{"compound": "Pt4Bi3Sb5", "space_group": "R3", "method": "SCAN", "density of states within about 0.4 eV of the Fermi level [states/eV per atom]": 0.206}
{"compound": "C8Rb", "space_group": "P6/mmm, No. 191", "system": "(10-10) slab, 8.6 Å slab", "method": "PBE", "work function [eV]": 2.99}
{"compound": "3C-SiC", "space_group": "F-43m", "system": "(110) surface, 7.7 Å film, hydrogen-capped", "method": "SCAN", "remark": "doubtful: it includes the strain energy of another functional's geometry", "surface energy relative to the bulk and H2 molecules [J/m²]": -0.077}
{"compound": "quartz-type GeO2", "method": "rigid-ion Morse (force field)", "volume [Å³/atom]": 16.6, "observed": "volume = 13.54 Å³/atom (298 K, diffraction)"}
{"compound": "MoO6W", "space_group": "P4cc, No. 103", "system": "substitutional N impurity at the O site (next to 1 W), substituted fraction x = 1/24", "method": "r²SCAN", "substitution energy [eV]": 4.97}
{"compound": "GaInSb2", "space_group": "P3m1, No. 156", "system": "(11-20) slab, 6.7 Å slab", "method": "PBEsol", "electron affinity [eV]": 4.45}
{"compound": "CdO2Zn", "space_group": "P3m1, No. 156", "system": "(11-20) slab, 6.9 Å slab", "method": "MACE-MPA-0 (machine-learned potential)", "surface energy [J/m2]": 0.61}
{"compound": "AlO4ScZn", "space_group": "R3m, No. 160", "method": "SevenNet-l3i5 (machine-learned potential)", "volume [Å³/atom]": 11.1}
{"compound": "MnP-type TeZr", "system": "(100) slab, 7.4 Å slab", "method": "PBE", "surface energy [J/m2]": 0.96}
{"compound": "CdMn3Te4", "space_group": "P-3m1, No. 164", "system": "(10-10) slab, 11.0 Å slab", "method": "PBE", "remark": "not the ground state", "work function [eV]": 4.71}
{"compound": "FeMnPd6", "space_group": "Fm-3m, No. 225", "system": "neutral Fe vacancy defect, 32-atom host supercell", "method": "PBE", "mean outward shift of the defect site's first shell of neighbours [Å]": 0.008, "largest shift of a host atom [Å]": 0.008}
{"compound": "MoS4W", "system": "substitutional vanadium impurity at the W site in a sheet, substituted fraction x = 1/6", "method": "HSE06", "theoretical gap between filled and empty levels [eV]": 0.373, "largest spin moment on one atom [μB]": 0.521}